Calculated properties

* Ni3Ru3Ta2 [Pmmm]: PET-OMat-S (machine-learned potential) Hill shear modulus 112.7 GPa, Hill-averaged Young's modulus 292.2 GPa, Poisson's ratio from the Hill-averaged bulk and shear moduli 0.296, vL (polycrystal) 5.502 km/s, aggregate shear-wave velocity VS 2.961 km/s, elastic-constant Debye temperature TD 412.6 K
* Pt2Si3C3Sn2 [P3m1], constrained to the Ge2Si3C3Sn2 lattice: rVV10 mean NN distance 2.173 Å, average distance from the Pt site to the atoms in its nearest-neighbour shell 2.526 Å
* MgNaSb [P4/nmm], -3.6% biaxial (001) strain at constant perpendicular cell length: DFT (PBE) mean NN distance 2.967 Å, minimum first-shell coordination distance d_min of Mg 2.873 Å, maximum distance from Mg to its first-shell neighbors 3.549 Å
* Pt3Co3Fe2 [Pmmm]: DFT (PBE) volumetric mass density 13.83 g/cm3, mean NN distance 2.594 Å, a 3.716 Å, b 3.777 Å, c-axis lattice parameter 7.476 Å, average distance from the Pt site to its 12 nearest neighbors 2.661 Å
* CoW2AsP2 [C2/m]: DFT (PBE) maximum site-projected spin moment 0.000 μB
* Hf2ZrTiN4 [C2/m], +1.5% shear strain between [001] and [010]: r2SCAN meta-GGA DOS within ~0.2 eV of EF 0.361 states/eV per atom, strain-induced change in total energy 1.349 meV atom⁻¹, shear stress 2.555 GPa
* Al2BiGaO6 [Pm]: DFT (PBEsol) electron effective mass 3.22 m₀
* L10 VPt: optB86b-vdW calculated band gap 0.00 eV
* ZnSiN2 [R3m]: DFT (PBEsol) mh* (harmonic average over directions) 0.573 m₀, Hill shear modulus 92.34 GPa, Hill-averaged Young's modulus 237.7 GPa, elastic stiffness c11 333.2 GPa, elastic stiffness c12 122.4 GPa
* 2H-SiC [P63mc], -1.5% biaxial strain in the (10-10) plane: Vashishta (force field) strain-induced change in total energy 6.304 meV atom⁻¹, mean in-plane stress (negative in compression) -6.705 GPa
* Cs2NaInF6 [Fm-3m]: PET-OMat-S (machine-learned potential) vL (polycrystal) 3.462 km/s, aggregate shear-wave velocity VS 1.916 km/s, elastic-constant Debye temperature TD 239.8 K
* FeAgO2 [Cmcm], +2% [100] uniaxial strain: vdW-DF-C09 net spin moment 0.00 μB per atom
* In2Ga3AuSb6 [P3m1]: PET-MAD-S 1.6 (machine-learned potential) Hill shear modulus 18.80 GPa, Hill-averaged Young's modulus 49.90 GPa, elastic stiffness c11 77.21 GPa, elastic stiffness c12 32.79 GPa, elastic stiffness c13 31.73 GPa, elastic stiffness c33 86.33 GPa
* CuAgTi2 [P4mm]: MACE-MPA-0 (machine-learned potential) B0 109 GPa
* MoAl2 [Fm-3m]: rSCAN (remark: doubtful) formation energy from the elements 0.42 eV per atom
* Y2GeSiO7 [Cm], [001] axis strained by +3%, remaining dimensions unchanged: r2SCAN meta-GGA mean NN distance 1.791 Å, minimum first-shell coordination distance d_min of Ge 1.747 Å, maximum distance from Ge to its first-shell neighbors 1.760 Å
* B2 CsCl: SevenNet-0 (machine-learned potential) B0 13 GPa; vs expt.: bulk modulus = 17.4 GPa (shock wave)
* Sr2SeCl2 [Ibam]: DFT (PBE) electron effective mass 0.43 m₀
* pyrite FeS2 [Pa-3]: vdW-DF Poisson's ratio from the Hill-averaged bulk and shear moduli 0.157, vL (polycrystal) 7.869 km/s, aggregate shear-wave velocity VS 5.018 km/s, elastic-constant Debye temperature TD 678.3 K; vs expt.: Poisson's ratio = 0.15 (pyrite, isotropic polycrystalline average), longitudinal speed of sound = 8000 m/s (pyrite, average P-wave velocity of mineral), transverse speed of sound = 5.05 km/s (pyrite, mean value for mineral), Debye temperature = 645 K (calorimetric, from T^3 region of heat capacity)
* tetragonal TiBaO3 [P4mm], (110) in-plane biaxial strain of +1%: GW (G₀W₀@PBE) calculated band gap 3.31 eV; vs expt.: unstrained TiBaO3 (tetragonal, P4mm): band gap = 3.3 eV
* Heusler InCo2Fe [Fm-3m], pressure: 9 GPa: DFT (PBEsol) atomic volume 12.2 Å3/atom; vs expt.: InCo2Fe (Fm-3m) at ambient pressure: volume = 11.67 Å³/atom (diffraction)
* AlTlPAs [Pmm2]: DFT-LDA Hill shear modulus 32.53 GPa, Hill-averaged Young's modulus 84.12 GPa, Poisson's ratio from the Hill-averaged bulk and shear moduli 0.293, vL (polycrystal) 4.387 km/s, aggregate shear-wave velocity VS 2.374 km/s
* In2PAs [Pmm2], +1.5% biaxial strain in the (001) plane: PBE+D3(BJ) (remark: doubtful: the gap is so narrow that the bands may be crossed or inverted) calculated smallest valence-to-conduction band gap at the same k-point 0.133 eV
* GeSc2TiO6 [R3], (0001) in-plane biaxial strain of +1%: DFT (PBEsol) (remark: doubtful) mh* (harmonic average over directions) 5.879 m₀
* Cd2BiBr [R-3m], at 2 GPa: r2SCAN meta-GGA DOS within ~0.2 eV of EF 0.266 states/eV per atom, average vF 7.663 10⁵ m/s
* LiPSe2 [Cc]: PBE+D3(BJ) calculated band gap 0.51 eV
* Mo2Se3Te [P-3m1]: PET-OMat-S+D3(BJ) (machine-learned potential) Hill shear modulus 32.62 GPa, Hill-averaged Young's modulus 80.97 GPa, Γ-point frequency of the computational cell's topmost phonon branch 343.1 cm-1, energy relative to the P3m1 ordering with 6% unlike pairs 0.098 meV atom⁻¹, Poisson's ratio from the Hill-averaged bulk and shear moduli 0.241
* NaH2As3O9 [P-1], (001) in-plane biaxial strain of +0.5%: DFT (PBEsol) a 7.284 Å, b 7.599 Å, c-axis lattice parameter 7.931 Å, volumetric mass density 3.699 g/cm3, mean NN distance 1.565 Å, minimum first-shell coordination distance d_min of O 1.011 Å; vs expt.: NaH2As3O9 (P-1): a = 7.167, b = 7.575, c = 7.85 Å (diffraction structure determination, on the paper's own axes)
* SiGe5N8 [Cc], -2.4% biaxial (001) strain at constant perpendicular cell length: DFT (PBEsol) (remark: doubtful) mh* (harmonic average over directions) 1.644 m₀
* Ta2SiC [P4/mmm]: r2SCAN meta-GGA atomic volume 14.0 Å3/atom
* dhcp Cu: PET-OMat-S (machine-learned potential) atomic volume 11.8 Å3/atom; vs expt.: Cu (Fm-3m): volume = 11.81 Å³/atom (diffraction)
* Al2GaAs3 [I-4m2]: DFT (PBEsol) calculated band gap 1.21 eV